formula & space group & system & functional & remark & result & measured \\
\hline
Ir$_{2}$Ni$_{2}$GeSi & P4mm, No. 99 & - & MACE-MPA-0 (machine-learned potential) & - & shear modulus (VRH average) 50.23 GPa; aggregate Young's modulus Y (VRH) 140.1 GPa; c$_{11}$ 277.7 GPa; c$_{12}$ 220.4 GPa; c$_{13}$ 163.8 GPa; c$_{33}$ 349.8 GPa & - \\
Ca2ScSbO6 & Fm-3m & - & SevenNet-0 (machine-learned potential) & - & lowest zone-center optical phonon frequency (negative if imaginary) -219.5 cm⁻¹ & - \\
FePt6Pd & Pmm2 & on the lattice of FeCo6Pd & HSE & - & net spin moment 0.75 μB/atom & - \\
Pb$_{2}$SSe & R3m, No. 160 & - & r2SCAN+rVV10 & without LO-TO splitting & maximum zone-center phonon frequency (no LO-TO splitting) 205 cm⁻¹ & - \\
InAl2B2Sb4P & Imm2 & - & optPBE-vdW & - & m$_{e}$* 0.20 m0 & - \\
Ag$_{6}$AsPO$_{8}$ & R3, No. 146 & -4.5% equibiaxial strain in (10$\bar{1}$0) & HSE & - & calculated band gap 1.65 eV & - \\
CsAlS$_{2}$ & C2/c, No. 15 & -1.5% [010] uniaxial strain & GW (G0W0@HSE06) & - & calculated E$_{g}$^dir 5.700 eV & - \\
CsLiTeBr4Cl2 & C2 & at 8 GPa & HSE & - & volume 25.5 A^3/atom & - \\
In8P7Sb & P-4m2 & on the lattice of In8As7Sb & GFN1-xTB (tight binding) & - & shear modulus (VRH average) 22.61 GPa; aggregate Young's modulus Y (VRH) 58.75 GPa; c$_{11}$ 82.47 GPa; c$_{12}$ 25.01 GPa; c$_{13}$ 38.48 GPa; c$_{33}$ 70.21 GPa & - \\
LuSc$_{3}$Ru$_{6}$Ni$_{2}$ & R3m, No. 160 & - & SOGGA11 & - & volume 16.2 A^3/atom & - \\
IrSn2 & Fm-3m & - & MS2 & - & density of electronic states g(E) within roughly 0.2 eV on either side of the Fermi level 0.402 states/eV per atom; average Fermi velocity 7.967 10⁵ m/s & - \\
Y$_{2}$O$_{2}$Te & I4/mmm, No. 139 & +2% equibiaxial strain in (110) & r²SCAN & - & ε$_{s}$ 29.7 & - \\
KMg$_{3}$CdP$_{3}$ & Pmm2, No. 25 & - & GGA-PBEsol & - & m$_{e}$* 0.40 m0 & - \\
La$_{4}$PdAg$_{3}$ & Pmm2, No. 25 & - & r²SCAN & - & cell length a 4.039 angstrom; unit-cell parameter b 4.893 angstrom; unit-cell parameter c 11.34 angstrom; theoretical density 7.303 g/cm^3; average nearest-neighbor distance ⟨d$_{NN}$⟩ 3.071 angstrom; minimum first-shell distance around La 3.045 angstrom & - \\
AgZn2ScSe4 & Pm & - & GGA-PBEsol & - & lowest zone-center optical phonon frequency (negative if imaginary) 15.70 cm⁻¹ & - \\
AuHg2GaS4 & I-42m & - & PET-MAD-S 1.6 (machine-learned potential) & - & formation energy from the elements -0.35 eV/atom & - \\
BaMgPF & P4/nmm, No. 129 & - & GLLB-SC & - & calculated band gap 3.51 eV & - \\
Rb2KCu3Bi2 & R-3m & - & r²SCAN & - & volume 31.7 A^3/atom & - \\
Al & Im-3m & - & r²SCAN & - & density of electronic states g(E) within roughly 0.2 eV on either side of the Fermi level 0.385 states/eV per atom; average Fermi velocity 16.67 10⁵ m/s & - \\
HfFePtSi2 & I-4m2 & on the lattice of HfFeNiSi2 & PET-OMat-S (machine-learned potential) & - & shear modulus (VRH average) 108.6 GPa; aggregate Young's modulus Y (VRH) 288.3 GPa; c$_{11}$ 363.1 GPa; c$_{12}$ 256.4 GPa; c$_{13}$ 203.9 GPa; c$_{33}$ 458.6 GPa & - \\
MoCr4Al & F-43m & +1.5% uniaxial strain along [110] & GGA-PBEsol & - & volume 12.6 A^3/atom & - \\
Pb$_{2}$FeTaO$_{6}$ & P4/mmm, No. 123 & -3.6% equibiaxial strain in (110) & GGA-PBEsol & not the ground state; doubtful & reflectivity at 589 nm 21.29 %; optical constant n at 589 nm 2.529; optical constant n at 193 nm 2.079; k (193 nm) 1.889 & - \\
SnGeS$_{3}$ & - & two-dimensional structure, biaxial in-plane strain ε = +1% & r²SCAN & - & EA 3.64 eV & - \\
Hg$_{3}$Zn$_{2}$S$_{5}$ & I$\bar{4}$m2, No. 119 & - & MS-PBEl & - & volume 23.7 A^3/atom & - \\
ScInSe$_{2}$ & R$\bar{3}$m, No. 166 & - & r²SCAN & doubtful & m$_{e}$* 0.74 m0 & - \\
In2AlGa2P4As & Cm & +2.4% uniaxial strain along [100] & HSE & - & cell length a 21.31 angstrom; unit-cell parameter b 4.003 angstrom; unit-cell parameter c 5.641 angstrom; theoretical density 4.273 g/cm^3; average nearest-neighbor distance ⟨d$_{NN}$⟩ 2.425 angstrom; minimum first-shell distance around In 2.529 angstrom & - \\
CoCuAs & F$\bar{4}$3m, No. 216 & - & optPBE-vdW & - & formation energy from the elements 0.10 eV/atom & - \\
PbSnSeTe & P2/m, No. 10 & - & SOGGA & - & formation energy from the elements -0.36 eV/atom & - \\
MnAlB & C2/m, No. 12 & +1.2% equibiaxial strain in (001) & HSE & - & calculated E$_{g}$^dir 1.187 eV; strain energy per atom 3.541 meV/atom; half-trace of the in-plane stress tensor (compression negative) 4.581 GPa & - \\
Sr$_{2}$Bi$_{2}$O$_{2}$Se$_{3}$ & C2/m, No. 12 & under 4 GPa & GGA-PBEsol & - & volume 22.3 A^3/atom & Sr2Bi2O2Se3 (P21/c) at ambient pressure: volume = 24.33 Å³/atom (295 K, diffraction) \\
gamma-TiAl & P4/mmm & +2.25% uniaxial strain along [110] & MACE-MPA-0 (machine-learned potential) & - & strain energy per atom 2.754 meV/atom; axial stress under uniaxial loading (tensile positive) 2.470 GPa & - \\
SnGeP$_{2}$ & I$\bar{4}$2d, No. 122 & - & GGA-PBEsol & - & density of electronic states g(E) within roughly 0.2 eV on either side of the Fermi level 0.279 states/eV per atom & - \\